{"formula": "CdSiO3", "sg": "R32", "experimental value": "CdSiO3 (P21/c): volume 12.62 Å³/atom (293 K, diffraction)", "xc": "SevenNet-l3i5 (machine-learned potential)", "atomic volume [Å^3/atom]": 10.5}
{"formula": "rhombohedral Sb2SSeTe", "sg": "R3m, rhombohedral", "case": "biaxially strained by +0.75% in the (0001) plane", "xc": "GW (G0W0@PBE)", "theoretical E_g (direct) [eV]": 0.586}
{"formula": "monoclinic TeSe5", "sg": "C2, monoclinic", "case": "3 GPa", "xc": "DFT-PBE", "atomic volume [Å^3/atom]": 25.1}
{"formula": "wurtzite CdTe", "sg": "P63mc", "case": "-1% biaxial strain in the (11-20) plane", "experimental value": "unstrained CdTe (F-43m): volume 34.01 Å³/atom (diffraction)", "xc": "SevenNet-l3i5+D3(BJ) (machine-learned potential)", "atomic volume [Å^3/atom]": 34.6}
{"formula": "tetragonal ZrTi3N4", "sg": "I4/mmm, tetragonal", "xc": "PW91", "density of electronic states g(E) within roughly 0.4 eV on either side of the Fermi level [states/eV per atom]": 0.429}
{"formula": "monoclinic HfWTi2O8", "sg": "Cm, monoclinic", "case": "+3% strain applied along the [010] axis", "xc": "DFT (LDA)", "density of electronic states g(E) within roughly 0.4 eV on either side of the Fermi level [states/eV per atom]": 0.307, "E_strained − E_unstrained [meV atom⁻¹]": 10.92, "tension-positive uniaxial stress [GPa]": 9.656}
{"formula": "ThFe2", "sg": "Fd-3m", "case": "at 9 GPa", "xc": "DFT-r2SCAN", "density of electronic states g(E) within roughly 0.2 eV on either side of the Fermi level [states/eV per atom]": 1.045, "spin polarisation near the Fermi level [%]": -46.81, "largest single-site spin moment (m_max) [μB]": 2.316}
{"formula": "orthorhombic Ta3NbO10", "sg": "Amm2, orthorhombic", "case": "uniaxially strained by +1.5% along [100], zero transverse strain", "xc": "DFT-PBEsol", "mean NN distance [Å]": 1.870, "shortest Nb–neighbor distance in the first coordination shell [Å]": 1.853, "longest Nb bond length in the first coordination shell [Å]": 2.003}
{"formula": "hexagonal Mg4PI5", "sg": "P-62m, hexagonal", "xc": "DFT-r2SCAN", "theoretical E_g (direct) [eV]": 1.994}
{"formula": "rhombohedral Re4As6S3", "sg": "R3m, rhombohedral", "case": "+1% strain applied along the [11-20] axis", "xc": "DFT-PBEsol", "E_strained − E_unstrained [meV atom⁻¹]": 0.830, "tension-positive uniaxial stress [GPa]": 1.552}
{"formula": "tetragonal HfZrO4", "sg": "P-4m2, tetragonal", "case": "biaxially strained by +1.2% in the (001) plane", "xc": "DFT-PBE", "lattice constant a [Å]": 3.655, "lattice parameter c [Å]": 5.237, "ρ_calc [g cm⁻³]": 7.920, "mean NN distance [Å]": 2.088, "shortest Zr–neighbor distance in the first coordination shell [Å]": 2.090, "longest Zr bond length in the first coordination shell [Å]": 2.090}
{"formula": "rhombohedral SnZnS2", "sg": "R-3m, rhombohedral", "case": "+3% strain applied along the [0001] axis", "xc": "rev-vdW-DF2", "lattice constant a [Å]": 3.837, "lattice parameter c [Å]": 48.09, "ρ_calc [g cm⁻³]": 4.033, "mean NN distance [Å]": 2.465, "shortest Zn–neighbor distance in the first coordination shell [Å]": 2.297, "longest Zn bond length in the first coordination shell [Å]": 2.297}
{"formula": "kesterite-type Cu2NiSnS4", "case": "biaxially strained by -0.75% in the (001) plane", "xc": "DFT-PBEsol", "net magnetic moment μ [μ_B/atom]": 0.05}
{"formula": "orthorhombic KBiHf2O6", "sg": "Pmm2, orthorhombic", "case": "-1.5% strain applied along the [010] axis", "xc": "HSE06@PBE", "theoretical E_gap [eV]": 4.94}
{"formula": "orthorhombic Rb2VPAs", "sg": "Immm, orthorhombic", "case": "4.5 GPa", "xc": "DFT-r2SCAN", "theoretical E_gap [eV]": 0.00}
{"formula": "tetragonal ZrWTe8", "sg": "P422, tetragonal", "case": "(110)-plane biaxial strain: +2%, cell clamped out of plane", "xc": "DFT-PBE", "density of electronic states g(E) within roughly 0.2 eV on either side of the Fermi level [states/eV per atom]": 0.299}
{"formula": "hexagonal MoSeTe", "sg": "P-6m2, hexagonal", "xc": "PBE+D3(BJ)", "orientationally averaged effective hole mass (harmonic average) [m_0]": 0.782}
{"formula": "monoclinic Mg3HgS2Se2", "sg": "Cm, monoclinic", "xc": "DFT-PBE", "remark": "doubtful", "orientationally averaged effective hole mass (harmonic average) [m_0]": 0.762}
{"formula": "Ga4TeSeS2", "case": "sheet, +2% biaxial strain in its plane", "xc": "PBEsol+D3(BJ)", "remark": "doubtful", "VBM depth below vacuum [eV]": 5.63}
{"formula": "pyrochlore Y2Zr2O7", "case": "biaxially strained by -0.8% in the (001) plane", "xc": "DFT-r2SCAN", "ρ_calc [g cm⁻³]": 5.489, "mean NN distance [Å]": 2.127, "shortest O–neighbor distance in the first coordination shell [Å]": 2.075, "longest O bond length in the first coordination shell [Å]": 2.264, "strain along the (001) plane normal [%]": 0.531}
{"formula": "tetragonal Bi", "sg": "P4/nmm, tetragonal", "xc": "PW91", "remark": "doubtful", "density of electronic states g(E) within roughly 0.4 eV on either side of the Fermi level [states/eV per atom]": 0.593}
{"formula": "IrTe2", "sg": "P-3m1", "case": "+1.5% biaxial strain in the (11-20) plane", "xc": "LDA (VWN)", "density of electronic states g(E) within roughly 0.2 eV on either side of the Fermi level [states/eV per atom]": 0.588, "avg. Fermi velocity v_F [10⁵ m/s]": 5.458}
{"formula": "monoclinic CoNiGeSi", "sg": "Pm, monoclinic", "xc": "RPBE", "formation energy per atom [eV per atom]": -0.29}
{"formula": "hexagonal PbZnSe2", "sg": "P-6m2, hexagonal", "xc": "r2SCAN+rVV10", "theoretical E_g (direct) [eV]": 0.470}
{"formula": "tetragonal PbSn4", "sg": "I-4m2, tetragonal", "xc": "DFT (LDA)", "remark": "doubtful", "density of electronic states g(E) within roughly 0.2 eV on either side of the Fermi level [states/eV per atom]": 0.131}
{"formula": "tetragonal Li3PS4", "sg": "I-42m, tetragonal", "case": "-1% strain applied along the [110] axis", "xc": "PET-OMat-S (machine-learned potential)", "atomic volume [Å^3/atom]": 19.7}
{"formula": "cubic Li2MgPb", "sg": "Fm-3m, cubic", "xc": "DFT-PBE", "lowest zone-center optical phonon frequency (negative if imaginary) [cm-1]": 125.8}
{"formula": "monoclinic HfNbVSi6", "sg": "P2, monoclinic", "xc": "DFT-PBE", "ρ_calc [g cm⁻³]": 6.199, "mean NN distance [Å]": 2.553, "lattice constant a [Å]": 4.762, "lattice parameter b [Å]": 6.599, "lattice parameter c [Å]": 4.805, "conventional unit cell angle β [degrees]": 119.5}
{"formula": "GeSi5N8", "sg": "R-3m", "case": "at 3 GPa", "xc": "DFT-PBEsol", "remark": "doubtful", "orientationally averaged effective hole mass (harmonic average) [m_0]": 1.037}
{"formula": "W3MoGeSi7", "sg": "Cm", "case": "+1.2% biaxial strain in the (001) plane", "xc": "SevenNet-l3i5 (machine-learned potential)", "atomic volume [Å^3/atom]": 14.1}
{"formula": "cubic SnGe", "sg": "F-43m, cubic", "xc": "GFN1-xTB (tight binding)", "atomic volume [Å^3/atom]": 28.3}
{"formula": "hexagonal ZnTe", "sg": "P63mc, hexagonal", "experimental value": "ZnTe (F-43m): electron mass 0.124 m_e (conduction band edge)", "xc": "DFT-r2SCAN", "m_e* [m_0]": 0.11}